DFT results

| Crystal | Space group | System | Theory | Calculated band gap [eV] | measured |
|---|---|---|---|---|---|
| (1 0 0)-oriented Cs₂SnCl₂I₂ surface | I4/mmm | 11.1 Å film | DFT-HSE06 | 2.93 | bulk Cs2SnCl2I2 (I4/mmm): optical gap 2.62 eV |
| (11-20)-oriented Al₅P₂As₂Sb surface | R3m | 8.0 Å film | HSE12 | 1.73 | - |
| InScTl₂Se₄ | P2/m | - | vdW-DF-C09 | 0.00 | - |
| (1 1 0)-oriented Ta₃Mn surface | P4/mmm | 8.8 Å film | BEEF-vdW | 0.00 | - |